formula, space group, case, method, remark, result, experimental value
ZnAl2Se3Te, P1, -, r²SCAN, -, a-axis lattice constant 5.693 Å; b lattice parameter 5.719 Å; lattice constant c 6.790 Å; mass density 4.426 g/cm³; average nearest-neighbour interatomic distance 2.447 Å; Al–neighbour distance averaged over the 4 closest atoms 2.461 Å, -
Nb2Zn, I4/mcm, -, r²SCAN+D3(BJ)-ATM, -, cell volume per atom 16.6 A^3/atom, -
Cd3BeN2O, P4/mmm, on the lattice of Ca3BeN2O, AM05, -, DOS near EF (about ±0.2 eV) 0.107 states/eV per atom, -
Rb3BAs2, C2/c, -, HSE, -, calculated E_gap 2.03 eV, -
CrB-type CaSi, -, -3% uniaxial strain along [100], r²SCAN, -, distance from silicon to the furthest atom in its first coordination sphere 2.446 Å; average Poisson strain 0.695 %, -
H6S2IBr, R3m, -, rev-vdW-DF2, -, incompressibility 14 GPa, -
NaCl-type MgSe, -, -, HSE, -, calculated E_gap 2.65 eV, "MgSe (zinc blende, F-43m): band gap 4.05 eV (300 K)"
TiOsCoGa, F-43m, -, AM05, without LO-TO splitting, top zone-centre optical mode 265 cm^-1, -
WC-type ZrSe, P-6m2, -, SevenNet-0 (machine-learned potential), -, cell volume per atom 20.5 A^3/atom, -
La5YIn2N2, I4/mmm, -, r²SCAN, -, DOS near EF (about ±0.2 eV) 0.460 states/eV per atom, -
Ba2SrCa, F-43m, -, HSE, -, cell volume per atom 57.4 A^3/atom, -
K2HgSe, Fm-3m, -, SevenNet-0 (machine-learned potential), -, longitudinal sound velocity vl (polycrystalline) 2.445 km s⁻¹; transverse wave speed cT in a polycrystalline solid 1.126 km s⁻¹; elastic-constant Debye temperature TD 118.1 K, -
Tl2PdHgI6, C2/m, -, r²SCAN, without LO-TO splitting, top zone-centre optical mode 202 cm^-1, -
TaNb3Se2, P4mm, -, HSE06+D3(BJ), -, DOS near EF (about ±0.4 eV) 0.378 states/eV per atom, -
V2MoCr, Fm-3m, "+1.5% uniaxial strain along [110], other dimensions held", MACE-MPA-0 (machine-learned potential), -, ΔE vs. the undeformed cell 3.084 meV/atom; uniaxial stress (tension positive) 4.826 GPa, -
CaIn2P2, R-3m, -, PET-OMat-S+D3(BJ) (machine-learned potential), -, cell volume per atom 24.3 A^3/atom, "CaIn2P2 (P63/mmc): volume 24.39 Å³/atom (90 K, diffraction)"
Y6C2NO3, C2/m, at 6 GPa, r²SCAN-L, -, DOS near EF (about ±0.4 eV) 0.134 states/eV per atom, -
Sn7Ge4Si, P3m1, -, HSE, -, cell volume per atom 29.6 A^3/atom, -
Au2PdSn, I-4m2, -, MACE-MPA-0 (machine-learned potential), -, arithmetic mean of the Voigt and Reuss shear moduli 14.14 GPa; VRH-averaged elastic modulus E 40.66 GPa; elastic tensor component C11 119.6 GPa; elastic tensor component C12 103.3 GPa; elastic tensor component C13 102.2 GPa; elastic tensor component C33 130.6 GPa, -
BaAu2Ni, R-3m, -, MACE-MPA-0 (machine-learned potential), without LO-TO splitting, top zone-centre optical mode 165 cm^-1, -
wurtzite InN, P6_3mc, -, HSE, -, calculated E_gap 0.69 eV, band gap 0.7 eV (approximate)
RuCoPbO6, P312, -, GGA-PBEsol, without LO-TO splitting, top zone-centre optical mode 663 cm^-1, -
Ca2Zn4Si3Ge, Amm2, -, GGA-PBEsol, doubtful: it relaxed to a cell whose proportions differ from the given one's by over 8%, cell volume per atom 17.8 A^3/atom, -
ilmenite-type ZnSnO3, R-3, +2.4% uniaxial strain along [0001], PET-MAD-S 1.6 (machine-learned potential), -, ΔE vs. the undeformed cell 3.666 meV/atom; uniaxial stress (tension positive) 4.302 GPa, -